First-principles data

[PBEsol] Ta2O5 (Pmmn): volume = 14 Å³/atom; vs expt.: Ta2O5 (Pmmm): volume = 12.73 Å³/atom (diffraction)
[PBE+U] RbNiHfF7 (Cmcm): volume = 15 Å³/atom
[EAM (force field)] NiPd (Pm-3m), at 1.5 GPa: volume = 13 Å³/atom
[r²SCAN] LiRh (P-6m2): volume = 13 Å³/atom
[PBEsol] ordered Mg0.5Zn0.5Te (P-4m2): volume = 30 Å³/atom
[PBE] MnCoB8 (P2/m), +1.5% (001) biaxial strain: volume = 7 Å³/atom
[PBEsol] Li2TaNbP2F2 (P-6m2): volume = 13 Å³/atom
[PET-OMAD-S (machine-learned potential)] δ′-NbN, -1% (10-10) biaxial strain: volume = 10 Å³/atom; vs expt.: unstrained NbN (P63/mmc): volume = 10.55 Å³/atom (diffraction)
[PBEsol] trigonal Se (P3121) (remark: doubtful: it relaxed to a cell whose proportions differ from the given one's by over 8%): volume = 24 Å³/atom; vs expt.: volume = 26.10 Å³/atom (diffraction)
[PBEsol] W3Ge2Si4 (Cm), under 4 GPa pressure: volume = 14 Å³/atom
[LDA] gamma-Ni: volume = 10 Å³/atom; vs expt.: volume = 10.94 Å³/atom (293 K, diffraction)
[MS2] ZrTaSiGe (Pmm2), under 16 GPa pressure: volume = 16 Å³/atom
[PET-OMAD-S (machine-learned potential)] Cd3MgS3Se (R3m): volume = 25 Å³/atom
[PBE] Be3SbBi (Pmm2): volume = 20 Å³/atom
[GFN1-xTB (tight binding)] ZrTi2SnS8 (C2/m) (remark: doubtful: it relaxed to a cell whose proportions differ from the given one's by over 8%): volume = 18 Å³/atom
[r²SCAN] ordered Hf0.5Ti0.5O2 (P21/m): volume = 19 Å³/atom
[SevenNet-0+D3(BJ) (machine-learned potential)] CsPbBr2Cl (P4/mmm), -1.6% (100) biaxial strain: volume = 39 Å³/atom
[MACE-MPA-0 (machine-learned potential)] In3Ga2Sb4As (R3m): volume = 32 Å³/atom
[PBEsol] ordered Mg0.5Zn0.5O (P4/mmm), uniaxially strained by -0.8% along [110]: volume = 10 Å³/atom
[Buckingham (force field)] TiO2 (P3221), -0.8% biaxial strain in the (0001) plane: volume = 21 Å³/atom; vs expt.: unstrained TiO2 (P42/mnm): volume = 10.39 Å³/atom (diffraction)
[PET-MAD-S 1.6 (machine-learned potential)] TiSi2O6 (C222): volume = 16 Å³/atom
[PBEsol] Ru2CoRh (Pmm2) (remark: not the ground state): volume = 13 Å³/atom
[PBEsol] InAlGa2S6 (Cm), uniaxially strained by +1.5% along [010]: volume = 20 Å³/atom
[PBE] Sr6SiGeO2 (Pmma): volume = 26 Å³/atom
[rev-vdW-DF2] Al3B3N5As (Amm2): volume = 12 Å³/atom
[GFN1-xTB (tight binding)] Mo3ReS8 (Pmm2), uniaxially strained by +0.5% along [010] (remark: doubtful: it relaxed to a cell whose proportions differ from the given one's by over 8%): volume = 18 Å³/atom
[PBEsol] VNbO4 (Cmmm), -0.5% (001) biaxial strain: volume = 11 Å³/atom
[PBEsol] CsRbAg2F6 (P4/mmm), P4/mmm order with 67% unlike pairs (remark: doubtful: the cells may differ in a second way, such as a distortion that only some of them made, so their differences needn't come from the stated change): volume = 17 Å³/atom
[PBEsol+U] CdZnSSe (R3m), +0.5% (0001) biaxial strain: volume = 23 Å³/atom
[r²SCAN] TaVO5 (Pm): volume = 12 Å³/atom; vs expt.: TaVO5 (Pnma): volume = 16.19 Å³/atom (diffraction)
[PBE] ordered Ga0.5Al0.5N (R3m): volume = 11 Å³/atom
[r²SCAN] CaAl2C2 (P2/m) (remark: doubtful): volume = 15 Å³/atom